Mg2SSe (space group P3m1) was studied in HSE06 hybrid DFT, where its calculated band-gap energy equals 3.76 eV.
As4SeS (space group Pc) (at 2 GPa) was studied in DFT-LDA, where its mean density of states in a window of roughly ±0.4 eV centred on EF equals 0.354 states/eV per atom.
Within DFT-LDA, TiMoSi4 (space group F222) (+1% uniaxial strain along [100]) is found to have a mean density of states in a window of roughly ±0.2 eV centred on EF of 0.380 states/eV per atom.
ScPb2BiO6 (space group Amm2) was studied in WC (remark: doubtful: it includes the strain energy of another functional's geometry), where its heat of formation equals -1.62 eV/atom.
zinc sulfide (space group P6_3mc) ((0001) in-plane biaxial strain of +0.8%) was studied in GGA-PBEsol, where its average volume per atom equals 19.4 Å³/atom. Experimentally, unstrained ZnS (16-layer polytype, P63mc) has a volume of 19.78 Å³/atom (diffraction).
Within MACE-MPA-0 (machine-learned potential), CsKNiF6 (space group F-43m) is found to have an average volume per atom of 18.8 Å³/atom.
Within GGA-PBEsol, ZrVTi2Ge2Si6 (space group C2) is found to have an average volume per atom of 14.4 Å³/atom.
bismuth oxyselenide (space group I4/mmm) (+1.5% [001] uniaxial strain) was studied in PET-OMat-S (machine-learned potential), where its average volume per atom equals 19.3 Å³/atom. In the lab, unstrained Bi2O2Se (I4/mmm) shows a volume of 18.49 Å³/atom (diffraction).
Within MACE-MPA-0 (machine-learned potential), BaHfGe (space group P4/nmm) is found to have a heat of formation of -0.44 eV/atom.
Within GGA-PBE, PtNiGeSi (space group Pm) (-1% biaxial strain in the (010) plane) is found to have a longest Pt–neighbour distance in the first coordination sphere of 2.957 Å and a strain perpendicular to the (010) plane of 1.232 %.
NiCo3Si8 (space group Cmmm) was studied in GGA-PBE, where its ρ equals 4.939 g/cc, its nearest-neighbor distance averaged over all atoms equals 2.313 Å, its lattice parameter along the a axis equals 7.585 Å, its unit-cell edge length b equals 10.75 Å, its unit cell dimension c equals 3.796 Å and its mean distance between the nickel site and the 8 closest atoms equals 2.348 Å.
Sn2Si7C (space group P1) ((001) in-plane biaxial strain of -1.2%) was studied in GGA-PBEsol (remark: doubtful: it relaxed to a cell whose proportions differ from the given one's by over 8%), where its E(ε) − E(0) equals 3.050 meV atom⁻¹ and its half-trace of the in-plane stress tensor (compression negative) equals -2.027 GPa.
Ba2LaCu3O7 (space group Pmmm) (+3% uniaxial strain along [001], other dimensions held) was studied in GGA-PBEsol, where its E(ε) − E(0) equals 5.472 meV atom⁻¹.
In2TeSe (space group R3m) was studied in rVV10, where its average volume per atom equals 33.7 Å³/atom.
Ba2LaAg5Te6 (space group C2/m) was studied in GGA-PBEsol, where its mean radius of the first coordination shell around the tellurium site equals 2.971 Å.
Within GW (G₀W₀@PBE), Sn4SSeTe2 (space group Pm) (+0.8% biaxial strain in the (001) plane) is found to have a calculated minimum direct band gap of 1.187 eV.
Within PET-MAD-S 1.6 (machine-learned potential), cubic rubidium cadmium fluoride (space group Pm-3m) is found to have a lowest Γ-point phonon frequency excluding acoustic modes (imaginary reported as negative) of 66.69 cm^-1.
Within GW (G₀W₀@PBE), tin monoxide (space group Pmn2_1) (at 1 GPa) is found to have a calculated band-gap energy of 2.03 eV. As measured, SnO (P4/nmm) at ambient pressure has a band gap of 0.7 eV.
Within r2SCAN meta-GGA, TaCrAlC (space group P-3m1) (at 15 GPa) is found to have a relative volume change of -6.188 %.
Within DFT-LDA, Pt2SSe3 (space group P-3m1) (P-3m1 ordering, 25% unlike pairs) is found to have a mean density of states in a window of roughly ±0.4 eV centred on EF of 0.241 states/eV per atom.
L12 Ni3Au was studied in GGA-PBEsol, where its average volume per atom equals 12.1 Å³/atom.
Within GGA-PBEsol, CdZn2In2O6 (space group R3m) is found to have an average volume per atom of 13.5 Å³/atom.
Within GGA-PBE, wurtzite CdTe (space group P63mc) (+3% biaxial strain in the (0001) plane) is found to have a strain perpendicular to the (0001) plane of -2.092 %.
A two-dimensional structure of HfSn3Se6S2 (-1.5% equibiaxial in-plane strain) was studied in PET-MAD-S 1.6+D3(BJ) (machine-learned potential), where its E(ε) − E(0) equals 4.917 meV atom⁻¹ and its mean in-plane 2D stress (positive = tensile) equals -1.313 N/m.
Within GGA-PBE, Fe3Co2Ni (space group Cmmm) ((001) in-plane biaxial strain of -1%) is found to have an average volume per atom of 11.4 Å³/atom.
Within PET-MAD-S 1.6+D3(BJ) (machine-learned potential), MoSSe (space group P-6m2) (+1.6% biaxial strain in the (0001) plane) is found to have an E(ε) − E(0) of 6.506 meV atom⁻¹ and a half-trace of the in-plane stress tensor (compression negative) of 3.297 GPa.
Within GGA-PBEsol, In2PSb (space group R3m) is found to have an average volume per atom of 29.8 Å³/atom.
Within r2SCAN meta-GGA, PbSrTi2O6 (space group Fm-3m) is found to have an average volume per atom of 12.1 Å³/atom.
Within HSE06 hybrid DFT, a sheet of SnGeSe2 (+1% uniaxial strain along a shortest lattice vector) (remark: doubtful: the k-points may have missed a band edge, or a crossing of bands) is found to have an ionisation energy of 5.13 eV.
Sn4Se5Te3 (space group Cm) (in the W4Se5Te3 lattice) was studied in PBE+D3(BJ), where its mean density of states in a window of roughly ±0.4 eV centred on EF equals 0.528 states/eV per atom.
Within rVV10, Sn3Pb3SeS2Te3 (space group Cm) is found to have an average volume per atom of 31.1 Å³/atom.
Within r2SCAN meta-GGA, tetragonal zinc fluoride (uniaxial strain ∥ [001]: +3%, transverse dimensions constant) is found to have a conduction-band effective mass of 0.44 mₑ.